PbSnCdTe3 in I4mm; PET-OMAD-S (machine-learned potential) (remark: without LO-TO splitting); maximum zone-center phonon frequency (no LO-TO splitting) 121 cm⁻¹
Cr2Tl in I4/mmm, -1.5% biaxial strain in the (001) plane; PET-MAD-S 1.6 (machine-learned potential) (remark: without LO-TO splitting); maximum zone-center phonon frequency (no LO-TO splitting) 220 cm⁻¹
wurtzite AlN in P63mc, +2% biaxial strain in the (0001) plane; DFT-PBE (remark: without LO-TO splitting); maximum zone-center phonon frequency (no LO-TO splitting) 693 cm⁻¹ [measured: AlN (F-43m): highest zone-centre phonon = 646 cm⁻¹ (film, infrared spectroscopic ellipsometry)]
IrO2, sheet; MACE-MPA-0 (machine-learned potential) (remark: without LO-TO splitting); maximum zone-center phonon frequency (no LO-TO splitting) 483 cm⁻¹
Ca6AuSiN2 in Fm-3m; MACE-MPA-0 (machine-learned potential) (remark: without LO-TO splitting); maximum zone-center phonon frequency (no LO-TO splitting) 352 cm⁻¹
NiCr3C4 in Pmmm; PET-OMat-S (machine-learned potential) (remark: without LO-TO splitting); maximum zone-center phonon frequency (no LO-TO splitting) 695 cm⁻¹
Ba2TiSnO6 in P4/mmm; DFT-PBE (remark: without LO-TO splitting); maximum zone-center phonon frequency (no LO-TO splitting) 646 cm⁻¹
cubic ZrO2; DFT-PBEsol (remark: without LO-TO splitting); maximum zone-center phonon frequency (no LO-TO splitting) 581 cm⁻¹ [measured: ZrO2 (monoclinic, P21/c): highest zone-centre phonon = 753 cm⁻¹ (powder, Raman spectroscopy)]
Heusler TiFe2Sn, -2.4% biaxial strain in the (001) plane, other dimensions held; PET-OMat-S (machine-learned potential) (remark: without LO-TO splitting); maximum zone-center phonon frequency (no LO-TO splitting) 285 cm⁻¹
GaAlPSb in P3m1, +3.38% shear strain between [1-100] and [0001]; MACE-MPA-0 (machine-learned potential) (remark: without LO-TO splitting); maximum zone-center phonon frequency (no LO-TO splitting) 406 cm⁻¹
Pd5RuGe3 in Amm2; PET-OMat-S (machine-learned potential) (remark: without LO-TO splitting); maximum zone-center phonon frequency (no LO-TO splitting) 263 cm⁻¹
VS2, freestanding sheet, on the lattice of TaS2; WC (remark: without LO-TO splitting); maximum zone-center phonon frequency (no LO-TO splitting) 360 cm⁻¹
ZrSnS4 in P2/m, -1% uniaxial strain along [001]; PET-OMAD-S+D3(BJ) (machine-learned potential) (remark: without LO-TO splitting); maximum zone-center phonon frequency (no LO-TO splitting) 342 cm⁻¹
L12 Ti3Al; DFT-PBEsol (remark: without LO-TO splitting); maximum zone-center phonon frequency (no LO-TO splitting) 301 cm⁻¹
TlCl in Fm-3m, +1.5% uniaxial strain along [001]; DFT-PBE (remark: without LO-TO splitting); maximum zone-center phonon frequency (no LO-TO splitting) 63 cm⁻¹ [measured: unstrained TlCl (Pm-3m): zone-centre TO phonon = 63 cm⁻¹ (infrared reflectivity oscillator fit)]
Au2Pb in Fd-3m, -1.6% biaxial strain in the (001) plane; PET-OMAD-S (machine-learned potential) (remark: without LO-TO splitting); maximum zone-center phonon frequency (no LO-TO splitting) 180 cm⁻¹
Li4AgInSn2 in R-3m; PET-OMat-S (machine-learned potential) (remark: without LO-TO splitting); maximum zone-center phonon frequency (no LO-TO splitting) 329 cm⁻¹
PtAgCuAl in Pmmm; DFT-PBEsol (remark: without LO-TO splitting); maximum zone-center phonon frequency (no LO-TO splitting) 256 cm⁻¹
zinc-blende CdTe in F-43m, +1.5% shear strain between [110] and [001]; Stillinger-Weber (force field) (remark: without LO-TO splitting); maximum zone-center phonon frequency (no LO-TO splitting) 170 cm⁻¹ [measured: unstrained CdTe (F-43m): highest zone-centre phonon = 141 cm⁻¹ (Raman scattering)]
Mg3SSe2 in I-4m2; SevenNet-0 (machine-learned potential) (remark: without LO-TO splitting); maximum zone-center phonon frequency (no LO-TO splitting) 318 cm⁻¹
Mn2Fe5Co in Amm2; MEAM (force field) (remark: without LO-TO splitting); maximum zone-center phonon frequency (no LO-TO splitting) 291 cm⁻¹
AuCuIn in P3m1; MACE-MPA-0 (machine-learned potential) (remark: without LO-TO splitting); maximum zone-center phonon frequency (no LO-TO splitting) 157 cm⁻¹
anti-K2NiF4-type Ca4P2O; r2SCAN+rVV10 (remark: without LO-TO splitting); maximum zone-center phonon frequency (no LO-TO splitting) 471 cm⁻¹
sederholmite (NiSe), at 2.5 GPa; PET-OMat-S (machine-learned potential) (remark: without LO-TO splitting); maximum zone-center phonon frequency (no LO-TO splitting) 233 cm⁻¹
HfW2TiO8 in P2/m; PET-OMat-S (machine-learned potential) (remark: doubtful: it relaxed to a cell whose proportions differ from the given one's by over 8%; without LO-TO splitting); maximum zone-center phonon frequency (no LO-TO splitting) 768 cm⁻¹
ordered MoS1.5Se0.5 in P3m1, +1% uniaxial strain along [11-20]; PBE+D3(BJ) (remark: without LO-TO splitting); maximum zone-center phonon frequency (no LO-TO splitting) 460 cm⁻¹
ZrTaN2 in P-3m1; DFT-PBE (remark: without LO-TO splitting); maximum zone-center phonon frequency (no LO-TO splitting) 470 cm⁻¹
ordered W0.5Mo0.5O3 in I4/mmm; SevenNet-l3i5 (machine-learned potential) (remark: without LO-TO splitting); maximum zone-center phonon frequency (no LO-TO splitting) 973 cm⁻¹
ThSb in Pm-3m; PET-OMat-S (machine-learned potential) (remark: without LO-TO splitting); maximum zone-center phonon frequency (no LO-TO splitting) 112 cm⁻¹
Pb4S3Se in Cmmm; DFT-PBE (remark: without LO-TO splitting); maximum zone-center phonon frequency (no LO-TO splitting) 210 cm⁻¹
TaW3 in R-3m; EAM (force field) (remark: doubtful: it relaxed to a cell whose proportions differ from the given one's by over 8%; without LO-TO splitting); maximum zone-center phonon frequency (no LO-TO splitting) 170 cm⁻¹
Ni2In3 in P-3m1, +2% biaxial strain in the (0001) plane, other dimensions held; DFT-PBE (remark: without LO-TO splitting); maximum zone-center phonon frequency (no LO-TO splitting) 192 cm⁻¹